DFT results

Compound	Symmetry	System	Functional	Remark	Result	experiment
LiTl2InCl6	I4/m	-	r2SCAN+rVV10	-	density-of-states mass of the electrons 0.77 mₑ; electron mass in the lightest direction 0.71 mₑ; electron mass in the heaviest direction 0.83 mₑ; electrons' distance to the next band at their edge 3.32 eV; density-of-states mass of the holes 6.04 mₑ; hole mass in the lightest direction 2.31 mₑ	-
corundum-type Ga2O3	-	-	DFT-r2SCAN	-	formation energy -2.1 eV per atom	Ga2O3 (C2/m): formation enthalpy -1083.5 kJ/mol (298 K)
Ru2BaGeAs	I4mm	-	DFT-r2SCAN	-	formation energy -0.7 eV per atom	-
Li3KO2	P31m	-	r2SCAN+rVV10	-	formation energy -1.8 eV per atom	-
ScYS3	Pnma	-	r2SCAN+rVV10	-	magnetic moment 0.0 μB per atom	-
defect of charge −2 in silicon comprising 1 added Ge, 1 added P and 3 missing Si (geometry 71025f)	-	-	our DFT code (PBEsol)	-	energy from the start -0.09 eV	-
CuS2	Pnnm	-	DFT-r2SCAN	-	density 4.32 g/cm³; energy above competing phases 2 meV/atom; cohesive energy 3.46 eV/atom; states at Fermi level 0.42 per eV per atom	CuS2 (pyrite type, Pa-3): density 4.24 g/cm³
alpha-GeSe	Pnma	-	vdW-DF3-opt2	-	volume 23 Å³ per atom	volume 22.91 Å³/atom (diffraction)
Al2ZnO4 spinel	-	-	DFT-r2SCAN	-	density 4.62 g/cm³; energy above competing phases -66 meV/atom; cohesive energy 5.76 eV/atom	density 4.62 g/cm³ (gahnite)
Ca5Sb3Cl	P63/mcm	-	DFT-r2SCAN	-	volume 28 Å³ per atom	-
La(10-11) slab	P6/mmm	-	DFT-PBE	-	surface energy 0.8 J/m²	-
MgEuF4	Cmc21	-	DFT-r2SCAN	-	density 5.25 g/cm³; energy above competing phases 19 meV/atom; cohesive energy 5.18 eV/atom	MgEuF4 (Cmcm): density 5.21 g/cm³ (X-ray density, X-ray powder diffraction)
AlAsO4	R32	-	r2SCAN+rVV10	-	hole mass in the heaviest direction 36.44 mₑ; holes' distance to the next band at their edge 0.07 eV; electrons' least distance to the next band, among the states near their edge 1.55 eV; holes' least distance to the next band, among the states near their edge 0.00 eV	-
ZnCu2I4	I-4	interstitial H	r2SCAN, against HSE06's band edges	-	defect's donor level, below the conduction-band bottom 2.27 eV; interstitial hydrogen's acceptor level above the valence-band top 1.33 eV; defect's deepest level, from the nearer band edge 1.33 eV	-
Ti10ScAs12(11-21) slab	P31m	-	DFT-r2SCAN	-	surface energy 1.1 J/m²	-
PtNiGe(100) slab	Pnma	NM calculation	DFT-r2SCAN	-	work function 4.9 eV	-
Nb5Te2S2	C2/m	-	r2SCAN+rVV10	-	magnetic moment 0.0 μB per atom	-
Ba2Rb2Te3	I213	Te-site Sb	DFT-r2SCAN	-	room-temperature width of the emission band 0.34 eV; defect's Huang-Rhys factor 34.3	-
NbOBrF2(001) slab	P21	-	r2SCAN+rVV10	-	ionization energy 8.1 eV	-
Ag3KS2	R-3m	-	DFT-r2SCAN	-	volume 24 Å³ per atom	-
Sn2CsBr5	I4/mcm	-	r2SCAN+rVV10	-	calculated least direct gap 2.82 eV	optical gap 3.3 eV (powder, diffuse reflectance)
PtLaSi3(100) slab	I4mm	-	DFT-r2SCAN	-	surface energy 1.1 J/m²	-
OsSi	Pm-3m	(100) surface	DFT-r2SCAN	-	surface energy 2.0 J/m²	-
V2GaK3O8	P-3m1	-	DFT-HSE06	-	calculated band gap 5.0 eV	-
Ru2Mo4Ba3P6	I4/mmm	-	DFT-PBE	-	magnetic moment 0.0 μB per atom	-
AcOI(001) slab	P4/nmm	-	r2SCAN+rVV10	-	surface energy 0.1 J/m²	-
YTeO3F	P21/m	-	r2SCAN+rVV10	-	volume 17 Å³ per atom	-
half-Heusler CuMgSb	-	-	time-dependent LDA	-	main peak of electron energy loss by TDDFT 14.7 eV	-
HgPo	Fm-3m	-	DFT-PBEsol	-	formation energy 0.0 eV per atom	-
Mo3N2S6	Amm2	-	DD-r2SCANH with spin-orbit coupling	-	excess of the least direct gap over the band gap by DD-r2SCANH 0.00 eV	-
ZnTe grown in a hydrogen ambient (10^0 bar, 600 °C, anion share 0.1) with As at a doping level of 10^18.5 cm⁻³ and given a post-growth anneal at 375 °C	-	-	VASP (PBEsol)	an upper limit	log10 of the compensating charge per cm³ 12	-
AlCu2	I4/mmm	-	a learned potential, which relaxed it where DFT didn't	-	volume, as a learned potential alone relaxes it 12.45 Å³ per atom; formation energy, as a learned potential alone relaxes it -0.197 eV per atom; energy above rivals, as a learned potential alone relaxes it 5 meV per atom	-